Ag4Al3 (I4mm) (-1.2% biaxial strain in the (001) plane) was studied in r²SCAN, where its energy relative to the unstrained cell equals 2.201 meV/atom and its mean in-plane stress, positive in tension equals -1.903 GPa.

Ti4Co3IrP4 (P-43m) (on the lattice of Ti4Co3IrAs4) was studied in mBJ, where its calculated band gap equals 1.00 eV.

Mo4W5 (C2/m) (-3% equibiaxial strain in (001)) was studied in r²SCAN, where its longest distance from Mo to its first shell of neighbours equals 2.774 Å and its strain normal to the (001) plane equals 2.537 %.

Within PBEsol+D3(BJ), InGeP (P3m1) (-0.75% equibiaxial strain in (0001)) is found to have a calculated band gap of 0.21 eV.

Within SCAN, Nb3MoC2N2 (P3m1) is found to have a density of states within about 0.2 eV of the Fermi level of 0.266 states/eV per atom.

Within GGA-PBEsol, CoIrAl (F-43m) (uud state) is found to have a density of states within about 0.4 eV of the Fermi level of 1.084 states/eV per atom, a spin polarisation near the Fermi level of -12.46 % and a largest spin moment on one atom of 1.684 μB.

Within PET-OMat-S (machine-learned potential), Pt3Cu4 (R3m) is found to have a volume of 13.7 Å³/atom.

Within r2SCAN+D3(BJ), C30H10F6N2O4S2 (P21/c) (at 2 GPa) (remark: without LO-TO splitting) is found to have a highest zone-center phonon of 3263 cm-1.

antiperovskite Sr3SnO was studied in AM05, where its reflectance at 589 nm equals 40.48 %, its refractive index at 589 nm equals 3.401, its extinction coefficient at 589 nm equals 1.867, its refractive index at 193 nm equals 0.871 and its extinction coefficient at 193 nm equals 1.199.

VS2 (vanadium(IV) sulfide) (P6_3/mmc) (lattice parameters set to NbS2 values) was studied in r2SCAN+D3(BJ), where its magnetic moment equals 0.33 μB/atom.

Within HSE, LiAgCrO4 (I-4) (uniaxial ε_[001] = +3.6%, ε⊥ = 0) is found to have an onset of strong absorption (10 per μm) of 3.575 eV, a reflectance at 589 nm of 10.88 %, a refractive index at 589 nm of 1.984, an extinction coefficient at 589 nm of 0.000, a refractive index at 193 nm of 1.953 and an extinction coefficient at 193 nm of 0.723.

Within HSE, CaCoNiGe2 (I-4m2) is found to have a magnetic moment of 0.28 μB/atom.

C3H5NO2 (P-1) was studied in r2SCAN+rVV10, where its calculated band gap equals 5.82 eV.

YSn2N3 (I4/mmm) was studied in PET-OMAD-S (machine-learned potential), where its elastic constant C44 equals 53.00 GPa, its Poisson's ratio (Hill average) equals 0.291, its longitudinal speed of sound in a polycrystal equals 5.593 km/s, its transverse speed of sound in a polycrystal equals 3.035 km/s and its elastic Debye temperature equals 417.2 K.

PbGeSi (P-3m1) (+1.2% equibiaxial strain in (0001)) was studied in HSE (remark: doubtful), where its energy relative to the unstrained cell equals 1.358 meV/atom.

ZrNb (Pmm2) was studied in GGA-PBEsol, where its density of states within about 0.2 eV of the Fermi level equals 1.677 states/eV per atom.

Within SevenNet-0 (machine-learned potential), Ti3Ir (Immm) (remark: without LO-TO splitting) is found to have a highest zone-center phonon of 232 cm-1.

Within GGA-PBEsol, K2H4CoSe2O10 (P-1) is found to have a reflectance at 589 nm of 10.65 %, a refractive index at 589 nm of 1.961, an extinction coefficient at 589 nm of 0.106, a refractive index at 193 nm of 1.678 and an extinction coefficient at 193 nm of 0.464.

As measured, S (C2/c) has a volume of 24.55 Å³/atom (163 K, diffraction). Within r2SCAN+D3(BJ), S (C2/c) is found to have a volume of 24.5 Å³/atom.

PtNi7 (P-6m2) (lattice parameters set to CoNi7 values) was studied in DFT-LDA, where its density of states within about 0.2 eV of the Fermi level equals 1.756 states/eV per atom, its spin polarisation near the Fermi level equals -72.25 %, its largest spin moment on one atom equals 0.672 μB, its magnetocrystalline anisotropy (positive for an easy axis) equals 0.083 meV/atom, its magnetocrystalline anisotropy per volume (positive for an easy axis) equals 1.324 MJ/m³ and its orbital moment of the most magnetic element equals 0.033 μB.

PbCdSe2 (P3m1) (P = 2 GPa) was studied in CAM-B3LYP, where its calculated smallest direct gap equals 4.071 eV.

Within r²SCAN, ordered Mg0.75Zn0.25Se0.25Te0.75 (P3m1) is found to have a volume of 30.5 Å³/atom.

ZnTi2Te4 (C2/m) was studied in N12, where its volume equals 23.0 Å³/atom.

Within r2SCAN-L, Ti4NbN4 (I4/m) is found to have a volume of 10.7 Å³/atom.